At the mTASK level, NbWIr6 (space group P-3m1) (2 + 2 superlattice) shows a calculated bandgap of 0.0 eV. At the HSE06 hybrid DFT level, ordered Al2Se1.5S0.5Te (space group Cm, monoclinic) shows a calculated bandgap of 3.3 eV. According to HISS, the Hf-Li-Au-Hg compound HfLi2Au2Hg (space group Cm, monoclinic) has a calculated bandgap of 0.0 eV. At the DFT (PBEsol) level, the Ti-Nb-Al compound TiNbAl2 (space group P4/mmm, tetragonal) (superlattice period 2 + 2) shows a calculated bandgap of 0.0 eV. At the CAM-B3LYP level, As2GeIn2P2Zn (space group Fmm2, orthorhombic) (superlattice period 1 + 1) shows a calculated bandgap of 3.3 eV. At the HSE06 hybrid DFT level, As2Fe2NSr2 (space group C2/m, monoclinic) shows a calculated bandgap of 0.0 eV. According to DFT-LDA, ordered SnSe0.5S0.5 (space group Pm, monoclinic) (superlattice period 3 + 3) has a calculated bandgap of 0.3 eV. According to HSE06 hybrid DFT, ordered PbSe0.5S0.5 (space group R-3m, rhombohedral) (superlattice period 2 + 2) has a calculated bandgap of 0.8 eV. As measured, PbSe0.5S0.5 (alloy, Fm-3m) has a band gap of 0.33 eV (300 K). According to SCAN, MgSnN2 (space group Cm) has a calculated bandgap of 0.9 eV. Measurements on MgSnN2 (alloy, Fm-3m) find a band gap of 2.3 eV. At the DFT (PBEsol) level, AsBaCoPRh (space group C222, orthorhombic) (superlattice period 2 + 2) shows a calculated bandgap of 0.0 eV. According to vdW-DF-cx, V4Cr (space group R-3m) has a calculated bandgap of 0.0 eV. According to r2SCAN meta-GGA, EuFLiTe (space group P4/nmm, tetragonal) has a calculated bandgap of 0.8 eV. According to N12, CaCoAuSi2 (space group I-4m2) has a calculated bandgap of 0.0 eV. At the HSE06 hybrid DFT level, Sc4Ir2CoNi (space group R-3m) (1 + 1 superlattice) shows a calculated bandgap of 0.0 eV. According to HSE06 hybrid DFT, the Fe-Co compound Fe3Co (space group Pmmn, orthorhombic) (remark: doubtful: it relaxed to a cell whose proportions differ from the given one's by over 8%) has a calculated bandgap of 0.0 eV. At the r2SCAN meta-GGA level, AlGa (space group Amm2) (1 + 1 superlattice) shows a calculated bandgap of 0.0 eV. According to HSE06 hybrid DFT, Ta2Pd5Ir5 (space group P2/c) (2 + 2 superlattice) has a calculated bandgap of 0.0 eV. At the AM05 level, Ti4SnSb (space group P-3m1) (2 + 2 superlattice) shows a calculated bandgap of 0.0 eV. At the HSE12s level, a two-dimensional structure of H2S2Sr (bilayer, parallel stacking, H over Sr) shows a calculated bandgap of 4.9 eV. According to HSE06 hybrid DFT, the Cu-Sn compound Cu3Sn (space group P63/mmc, hexagonal) has a calculated bandgap of 0.0 eV. In the lab, Cu3Sn (Cmcm) shows a band gap of 0 eV (metallic, no gap). According to HSE06 hybrid DFT, the Zr-Mn-Zn-Cu compound ZrMnZn3Cu (space group R3m, rhombohedral) has a calculated bandgap of 0.0 eV. According to HSE12, ordered Hf0.5Zr0.5NiSiGe (space group Pm, monoclinic) (superlattice period 2 + 2) has a calculated bandgap of 0.0 eV. At the HSE06 hybrid DFT level, Cd5Se2Te4Zn (space group P3m1, trigonal) shows a calculated bandgap of 1.2 eV. According to DFT (PBEsol), ordered Cs0.5K0.5GaPb (space group P4mm, tetragonal) has a calculated bandgap of 0.0 eV.